Calculated properties

ordered NbMoS₁.₅Se₂.₅ [Cm, no. 8], sheet, 2-layer slab
functional: MS-B86bl
remark: doubtful: the gap is so narrow that the bands may be crossed or inverted
calculated lowest direct bandgap: 0.128 eV

ordered GaP₀.₂₅As₀.₃₇₅Sb₀.₃₇₅ [Pm, no. 6], Sn replacing Ga (Sn(Ga)) (site 1 of 8), substituted fraction x = 1/16
functional: BEEF-vdW
substitution energy: 0.89 eV

Ca1 Ni1 P2 Pd1 [I-4m2, no. 119]
functional: LDA
remark: doubtful: it includes the strain energy of another functional's geometry
formation energy: -0.92 eV per atom

ordered Zn₁.₅Cd₀.₅GaNO₂ [P1, no. 1]
functional: SevenNet-l3i5 (machine-learned potential)
VRH shear modulus G: 49.04 GPa
modulus of elasticity (Hill average): 130.9 GPa
maximum zone-centre vibrational frequency of the computational cell: 669.6 cm⁻¹
energy of mixing ΔE_mix (reference states: Zn₂GaNO₂ and Cd₂GaNO₂, both in space group Cmc21): 6.228 meV atom⁻¹
Poisson's ratio (Voigt–Reuss–Hill average): 0.335
longitudinal wave velocity of the polycrystalline aggregate: 5.835 km s⁻¹

RhCuAl2 [Fm-3m], neutral Rh vacancy, 32-atom cell, from the pure elements
functional: TM
remark: doubtful: it includes the strain energy of another functional's geometry
E_form: 2.30 eV

Nb5 S4(101) surface [I4/m, no. 87], 9.3 Å slab
functional: PBEsol
electron work function: 3.72 eV

ordered Sn₀.₁₈₇₅Si₀.₈₁₂₅ [Cm, no. 8], neutral Sn antisite on the Si site (Sn(Si)) (site 3 of 13), 48-atom supercell
functional: HSE06
calculated widest DOS gap near the Fermi level EF: 0.484 eV
calculated highest occupied to lowest unoccupied eigenvalue gap: 0.484 eV

Hf3Zr2CN4 [R3m]
functional: HSE12s
N(E) within ~0.4 eV of EF: 0.240 states/eV per atom

Al4 Fe5 Si1(101) surface [P4/mmm, no. 123], 5.5 Å slab
functional: r2SCAN
electron work function: 4.00 eV

Sc2FeSiGe [C2/m]
functional: PBEsol
average volume per atom: 16.1 Å^3/atom

rutile MgF₂(110) surface, 13.1 Å slab
functional: HSE06
calculated lowest direct bandgap: 8.277 eV
measured: bulk MgF2 (P42/mnm): band gap 12.4 eV (reflectance)

Be1 Hg1 S2 [Pmn2₁, no. 31]
functional: HSE06
calculated Eg: 1.98 eV

Ag1 Al1 [Fmm2, no. 42], Au replacing Ag (Au(Ag)) (site 2 of 4), substituted fraction x = 1/12
functional: LDA
remark: doubtful: it includes the strain energy of another functional's geometry
substitution energy: -0.65 eV

β-MoGe2 [I4/mmm], Cd substituting for Mo, 1 in 9
functional: r2SCAN+rVV10
substitution energy: 3.40 eV

Ga4 Ni3 Y2 Zn1 [P-4m2, no. 115], neutral vacant Ni site (Va(Ni)) (5-fold site), 30-atom supercell
functional: r2SCAN
N(E) within ~0.4 eV of EF: 0.583 states/eV per atom

BiSb3Se2Te4 [Pm]
functional: rev-vdW-DF2
energy of mixing ΔE_mix (reference states: Sb₂SeTe₂ and Bi₂SeTe₂, both in space group R-3m): 1.827 meV atom⁻¹